compound  space group  system  method  remark  workfunction [eV]  experiment
Ta₂W₂Mo  #8  (0 1 0) surface, 9.0 Å slab  WC  -  4.75  -
LuTlPI  -  sulfur replacing iodine in a sheet, 25% S-doped  PBE  doubtful  5.24  -
ordered Zr₀.₅Ti₀.₅Si₂  #59  (0 1 0) surface, 7.2 Å slab  r2SCAN  -  4.44  -
C40 niobium disilicide  -  (0001) surface, 8.8 Å slab  PBEsol  -  4.05  NbSi2 (P6222): work function = 4.18 eV (298 K)
Ni₂TlS₂  #139  (1 0 1) surface, 3.6 Å slab  LDA  -  4.74  -
indium monotelluride  -  neutral indium monovacancy in a sheet, 36-atom supercell  PBEsol  -  5.28  -
delta′-niobium nitride  #194  (101̄0) surface, 12.9 Å slab  r2SCAN+rVV10  -  3.84  NbN (phase not stated): work function = 3.92 eV
MoPAs  #36  (0 1 0) surface, 11.6 Å slab  r2SCAN  -  4.88  -
B1 hafnium carbide  -  (1 1 0) surface, 11.5 Å slab  PBE  -  3.69  HfC (Fm-3m): work function = 3.47 eV (298 K)
TaGe2  P6222  (0001) surface, 9.0 Å film  AM05  -  4.20  -
FeNiB2  Pmc21  (010) surface, 3.9 Å film  r2SCAN  doubtful  5.32  -
HfZr2N3  I4/mmm  (110) surface, 9.1 Å film  PBE  -  1.85  -
ordered Hf₀.₂Ti₀.₈N  #71  (0 0 1) surface, 22.7 Å slab  PBE  -  2.99  -
LaFeSi  #129  (1 0 0) surface, 12.1 Å slab  PBEsol  doubtful  3.23  LaFeSi (P4/nmm): work function = 3.2 eV (powder)
Ti₂CuAl  #47  (1 1 0) surface, 9.2 Å slab  WC  -  4.34  -
NbMoS₄  #8  two-dimensional (2D) nanosheet, layer count 3  PBE+D3(BJ)  -  6.05  -
FeCo₃B₂  #42  (1 1 0) surface, 7.3 Å slab  r2SCAN  -  4.48  -
LaPd₂Al₂  #129  (1 0 0) surface, 8.8 Å slab  revPBE  -  3.74  -
BSb  -  neutral Sb vacancy in a sheet, 32-atom cell  PBEsol  -  4.85  -
NbMo  #65  (1 0 0) surface, 12.9 Å slab  LDA  -  4.11  -
bcc potassium  -  (1 1 1) surface, 7.5 Å slab  PBEsol  -  2.23  K (A2 (bcc), Im-3m): work function = 2.25 eV (photoelectric)
FeB-type zirconium monosilicide  -  (0 0 1) surface, 10.6 Å slab  BLYP  -  3.17  -
MnFeB₈  #10  (1 1 0) surface, 5.0 Å slab  PBE  -  5.06  -
rock-salt cadmium sulfide  -  (1 1 0) surface, 17.2 Å slab  PBEsol  -  5.04  CdS (wurtzite, P63mc): work function = 4.4 eV (n-type)